Within TASK, IrGe (P2$_1$/c, No. 14) is found to have a D(E) averaged from about 0.2 eV below to about 0.2 eV above E$_F$ of 0.107 states/eV per atom. TaTiCo2 (P4/mmm) was studied in HLE17, where its D(E) averaged from about 0.2 eV below to about 0.2 eV above E$_F$ equals 1.514 states/eV per atom and its average band velocity magnitude at E$_F$ equals 2.913 10⁵ m/s. Within DFT (r2SCAN), copper(II) sulfide (P6$_3$/mmc, No. 194) is found to have a D(E) averaged from about 0.2 eV below to about 0.2 eV above E$_F$ of 0.729 states/eV per atom, an average band velocity magnitude at E$_F$ of 4.477 10⁵ m/s and an E − E(C2/m) of 76.54 meV/atom. Within hybrid DFT (HSE06), TiSnS$_4$ (P2/m, No. 10) (remark: doubtful) is found to have a theoretical min. direct gap of 1.257 eV. La2ZnSi (P4/mmm) was studied in SevenNet-0 (machine-learned potential), where its mean atomic volume equals 25.9 Å³ per atom. Within PET-OMat-S (machine-learned potential), WCu$_2$Zn (P4/mmm, No. 123) is found to have a mean atomic volume of 13.4 Å³ per atom. Sr$_2$In$_6$Ga (P$\bar{3}$m1, No. 164) was studied in DFT (PBEsol) (remark: without LO-TO splitting), where its ω$_{max}$(Γ) equals 168 cm⁻¹. Zn$_3$SiGe$_2$C$_3$S$_3$ (P31c, No. 159) was studied in DFT (PBEsol), where its mean atomic volume equals 14.6 Å³ per atom. A 2D sheet of TaMoS$_2$Se$_2$ was studied in DFT (LDA), where its D(E) averaged from about 0.2 eV below to about 0.2 eV above E$_F$ equals 0.568 states/eV per atom. RuMn (P4/mmm, No. 123) was studied in WC, where its net spin moment equals 0.00 Bohr magnetons per atom. Ir$_2$Ni$_2$Ge$_3$Si (Pm, No. 6) (+3% equibiaxial strain in (010)) was studied in DFT (r2SCAN), where its largest Si–ligand distance in the first coordination shell equals 2.525 Å and its relative change in the (010) interplanar spacing equals -3.959 %. Within DFT (r2SCAN), Pt$_2$CoAl$_3$ (P4/mmm, No. 123) is found to have a mean atomic volume of 13.3 Å³ per atom. Within DFT (r2SCAN), LaMnGe (Pmmn) (spins up-down-up-down) (remark: doubtful) is found to have an energy relative to the solution from a ferromagnetic initial guess of -152.6 meV per Mn atom. In$_3$Al$_2$P$_3$Sb$_2$ (Imm2, No. 44) (+1% axial strain in the [100] direction) was studied in DFT (r2SCAN), where its electron band mass equals 0.11 mₑ. KLuTe$_2$ (P6$_3$/mmc, No. 194) was studied in DFT (PBEsol) (remark: without LO-TO splitting), where its ω$_{max}$(Γ) equals 162 cm⁻¹. Within BEEF-vdW, Sr2CoB2O6 (C2/m) (+3% biaxial strain in the (001) plane) (remark: doubtful: the run may have ended in a false, metastable or unconverged electronic or spin state) is found to have a D(E) averaged from about 0.4 eV below to about 0.4 eV above E$_F$ of 0.303 states/eV per atom and an electron spin polarization in an energy window around E$_F$ of -96.59 %. Within DSH, SiSeS (Pccm, No. 49) is found to have a theoretical min. direct gap of 4.390 eV. Within DFT (PBEsol), MnCo$_2$Pd$_8$ (C2/m, No. 12) is found to have a D(E) averaged from about 0.4 eV below to about 0.4 eV above E$_F$ of 1.133 states/eV per atom, an electron spin polarization in an energy window around E$_F$ of -36.09 % and a maximum local spin moment of 3.790 Bohr magnetons. LuSi2 (I41/amd) was studied in DFT (PBEsol), where its mean atomic volume equals 17.9 Å³ per atom. Experimentally, LuSi2 (P6/mmm) has a volume of 16.44 Å³/atom (diffraction). Within DFT (r2SCAN), Sc$_5$Sb$_4$Se (I4/m, No. 87) (+0.75% axial strain in the [100] direction) is found to have a D(E) averaged from about 0.2 eV below to about 0.2 eV above E$_F$ of 0.262 states/eV per atom, an E(ε) − E(0) of 0.523 meV/atom and a uniaxial stress (tension positive) of 0.951 GPa. H$_5$AsCl$_2$ (Imm2, No. 44) was studied in HSE06+D3(BJ), where its mean atomic volume equals 18.8 Å³ per atom. Within TM, La$_2$RhPdB$_2$N$_2$ (P$\bar{4}$m2, No. 115) is found to have a theoretical band gap E$_g$ of 0.00 eV. CdAg$_3$ (P6$_3$/mmc, No. 194) (+1.5% (0001) biaxial strain, out-of-plane dimension fixed) was studied in DFT (r2SCAN), where its D(E) averaged from about 0.2 eV below to about 0.2 eV above E$_F$ equals 0.254 states/eV per atom, its E(ε) − E(0) equals 4.460 meV/atom and its mean in-plane stress σ$_∥$ (positive = tensile) equals 2.786 GPa. LiAgBi$_2$Se$_4$ (P2/m, No. 10) was studied in DFT (PBEsol), where its theoretical band gap E$_g$ equals 0.15 eV. FrRb2Ag3Sb2 (R-3m) was studied in BEEF-vdW, where its mean atomic volume equals 37.9 Å³ per atom. Cu2ZnGeS4 (Ama2) (-3% biaxial strain in the (001) plane) was studied in optB88-vdW (remark: doubtful: the result may owe much to the strain of another method's geometry), where its theoretical min. direct gap equals 0.293 eV. Experimentally, unstrained Cu2ZnGeS4 (Pmn21) has a smallest direct gap of 2.38 eV (300 K, electrolyte electroreflectance). Within DFT (r2SCAN), Hf$_5$In$_2$N$_3$ (R$\bar{3}$m, No. 166) is found to have an enthalpy of formation of -1.28 eV/atom. Within hybrid DFT (HSE06), RbLiPbF$_6$ (P312, No. 149) is found to have a theoretical min. direct gap of 5.808 eV. UCd$_2$P$_2$O$_{10}$ (C2/m, No. 12) was studied in PBEsol+U (remark: without LO-TO splitting), where its ω$_{max}$(Γ) equals 1057 cm⁻¹. Ga$_5$Al$_3$As$_8$ (R3m, No. 160) (-0.5% axial strain in the [11$\bar{2}$0] direction) was studied in DFT (PBEsol), where its mean atomic volume equals 22.7 Å³ per atom. NbPt$_2$SSe$_5$ (Cm, No. 8) was studied in DFT (LDA), where its D(E) averaged from about 0.2 eV below to about 0.2 eV above E$_F$ equals 0.442 states/eV per atom. Within DFT (LDA), Li2GeCl4 (I4/mmm) is found to have a reciprocal of the direction-averaged inverse hole effective mass of 0.181 mₑ.